DFT results

Formula & Symmetry & System & Theory & Calculated band gap [eV] & experimental value \\
\hline
monoclinic Al10Si2O19 & Pm & - & hybrid DFT (HSE06) & 5.80 & - \\
orthorhombic MgCdSe2 & Pna21 & - & hybrid DFT (HSE06) & 2.60 & - \\
monoclinic Cu2ZnGeSe2S2 & C2 & - & DFT (r2SCAN) & 0.44 & Cu2ZnGeSe2S2 (alloy, I-4): band gap = 1.69 eV (film, external quantum efficiency edge) \\
trigonal MoTeSe & P-3m1 & - & hybrid DFT (HSE06) & 0.93 & - \\
tetragonal PtS & P42/m & - & hybrid DFT (HSE06) & 1.25 & PtS (P42/mmc): optical gap = 0.8 eV (298 K) \\
breyite (CaSiO3) & P-1 & - & hybrid DFT (HSE06) & 6.60 & - \\
CaB2O4-I & - & - & r²SCAN0 & 8.25 & - \\
trigonal GeSiO4 & P3121 & - & hybrid DFT (HSE06) & 6.45 & - \\
tetragonal CsTlHg2Se4 & I-42m & non-spin-polarized & hybrid DFT (HSE06) & 0.00 & - \\
tetragonal Zr3Te & I-4 & - & DFT (r2SCAN) & 0.00 & - \\
tetragonal Cu2TeS & P-4m2 & - & hybrid DFT (HSE06) & 0.00 & - \\
sulvanite-type Cu3TaS4 & P-43m & - & DD-r²SCANH with spin-orbit coupling & 3.30 & band gap = 2.75 eV (powder, optical measurement) \\
rhombohedral InAlAs2 & R3m & - & hybrid DFT (HSE06) & 1.33 & - \\
Ca2Ge & Pnma & start: r²SCAN & GW (G₀W₀@r²SCAN) & 0.92 & - \\
tetragonal Ag2MgSiTe4 & I-42m & - & hybrid DFT (HSE06) & 1.39 & - \\
Sc2TeSe2 & Immm & - & hybrid DFT (HSE06) & 1.48 & - \\